First-principles data

SevenNet-0 (machine-learned potential) predicts that LaPdIrGe2 (I-4m2) has a lowest zone-center optical phonon frequency (negative if imaginary) of 41.79 1/cm.
rVV10 predicts that HfMo4Se10 (P-3m1) has a lowest zone-center optical phonon frequency (negative if imaginary) of 15.37 1/cm.
PET-OMAD-S (machine-learned potential) predicts that Cu2SnSiAs4 (I-42m) has a formation enthalpy of 0.0 eV per atom.
DD-r2SCANH predicts that S2 Sb2 Te1 (No. 166) (+1.5% biaxial strain in the (0001) plane, other dimensions held) has a computed minimum direct energy gap of 1.129 eV.
r2SCAN+rVV10 predicts that B2 Ge1 O6 Pb1 (No. 148) has a computed minimum direct energy gap of 5.031 eV.
r2SCAN meta-GGA gives Mg6 O1 Se5 (No. 157) an isotropic average of the lattice thermal conductivity tensor at 300 K of 7.820 W/(m·K), a κ_lat ⊥ c at 300 K of 7.497 W/(m·K), a lattice thermal conductivity κL along c at 300 K of 8.466 W/(m·K) and an average κL at 300 K (isotopically pure) of 8.213 W/(m·K).
HSE06 hybrid DFT gives Al2 Ga2 N3 P1 (No. 156) (+1.6% uniaxial strain along [1-100]) a computed bandgap of 0.0 eV.
HSE06 hybrid DFT predicts that Au1 C1 Mn1 Sc2 (No. 123) (at 4 GPa) (remark: not the ground state) has a lowest zone-center optical phonon frequency (negative if imaginary) of 87.06 1/cm.
r2SCAN meta-GGA predicts that C1 Ta2 Zn1 (No. 160) has a cell volume per atom of 14 Å^3/atom.
r2SCAN meta-GGA gives Ge1 Ti1 (No. 71) a mass density of 5.641 g/cc, a mean nearest-neighbour (NN) spacing of 2.578 Å, a lattice constant a of 4.076 Å, a lattice constant b of 5.847 Å, a c lattice constant of 11.91 Å and a mean distance d_avg of the 4 nearest atoms from the Ti site of 2.646 Å. In the lab, Ge1 Ti1 (orthorhombic, Pmm2) shows a density of 5.86 g/cm³.
DFT-LDA gives Hf1 In1 Zn1 (No. 107) a mean density of states in a window of roughly ±0.2 eV centred on EF of 0.495 states/eV per atom and a Fermi-surface average of vF of 5.424 10⁵ m/s.
r2SCAN meta-GGA gives Al3 As4 Ga1 (No. 215) (+3% biaxial strain in the (001) plane) a strain-induced change in total energy of 14.36 meV per atom and a mean in-plane stress (negative in compression) of 3.279 GPa.
HSE06 hybrid DFT predicts that Al4 As2 In1 Sb3 (No. 8) has a d_min(In–first shell) of 2.768 Å and a longest In bond length in the first coordination shell of 2.794 Å.
GGA-PBEsol gives LiAgAl2 (P4/mmm) a cell volume per atom of 15 Å^3/atom.
HSE06 hybrid DFT predicts that Ba2 O6 Sn1 Zr1 (No. 87) has a computed minimum direct energy gap of 5.989 eV. In experiments on BaZr0.5Sn0.5O3 (alloy, Pm-3m), the band gap is 4.2 eV (UV-vis diffuse reflectance at room temperature).
HSE06+D3(BJ) predicts that S2 Se4 V3 (No. 164) has a computed bandgap of 0.0 eV.
GGA-PBEsol predicts that Cd1 Pb1 S3 Se1 Sn2 (No. 6) has a Voigt–Reuss–Hill shear modulus of 15.04 GPa, an E_VRH of 40.12 GPa, a Poisson's ratio (Hill) of 0.334, a longitudinal sound velocity vl (polycrystalline) of 3.094 km/s, a polycrystalline transverse sound velocity of 1.546 km/s and a ΘD (elastic) of 178.7 K.
r2SCAN meta-GGA gives Hf1 Sc2 Zn1 (No. 123) (on the lattice of MgSc2Hf) (remark: doubtful: two programs disagree under PBEsol) a c-axis resistivity–mean free path product of 31.78 10⁻¹⁶ Ω m².
SevenNet-0 (machine-learned potential) predicts that H1 I2 K1 (No. 166) (remark: doubtful: it relaxed to a cell whose proportions differ from the given one's by over 8%) has a formation enthalpy of -0.8 eV per atom.
AFQMC gives Ba1 S1 Sr1 Te1 (No. 160) a crystal binding energy relative to isolated atoms of 4.442 eV per atom.
r2SCAN meta-GGA predicts that Bi4 Hg1 Si2 Zn1 (No. 82) has a mean density of states in a window of roughly ±0.2 eV centred on EF of 0.054 states/eV per atom.
GGA-PBEsol gives Al4 Ni1 (No. 166) (on the lattice of AgAl4) (remark: without LO-TO splitting) a top zone-centre optical mode of 278 1/cm.
GGA-PBEsol predicts that F6 Hg1 Na1 Rb2 (No. 225) (remark: without LO-TO splitting) has a top zone-centre optical mode of 447 1/cm.
GGA-PBEsol predicts that Se4 Sr1 (No. 15) has an average first-shell bond length around the Se site of 2.476 Å.
r2SCAN meta-GGA predicts that MgHg2Zn2Te5 (Imm2) (remark: without LO-TO splitting) has a top zone-centre optical mode of 280 1/cm.
r2SCAN+rVV10 gives Al1 In3 P4 (No. 160) (on the lattice of In3AlAs4) a computed minimum direct energy gap of 0.846 eV. Experimentally, Al1 In3 P4 (alloy, P63mc) has a band gap of 2.05 eV (nanostructure, 300 K, cathodoluminescence).
r2SCAN meta-GGA predicts that Ag3Al2GaS6 (P31m) (remark: doubtful) has a me* of 0.42 m0.
B3LYP gives La2 Na1 Rb1 Te4 (No. 10) (remark: without LO-TO splitting) a top zone-centre optical mode of 145 1/cm.
HISS gives Mo1 Ni1 (No. 129) (on the lattice of TaNi) a mean density of states in a window of roughly ±0.2 eV centred on EF of 0.988 states/eV per atom and a Fermi-surface average of vF of 3.082 10⁵ m/s.
WC gives Cr1 Fe1 Nb2 (No. 225) a mean density of states in a window of roughly ±0.2 eV centred on EF of 0.655 states/eV per atom.
rev-vdW-DF2 gives tetragonal GeP a cell volume per atom of 18 Å^3/atom. When GeP (C2/m) is measured, the volume is 20.75 Å³/atom (90 K, diffraction).
HSE06+D3(BJ) predicts that F5 H2 In1 (No. 1) has a computed bandgap of 7.0 eV.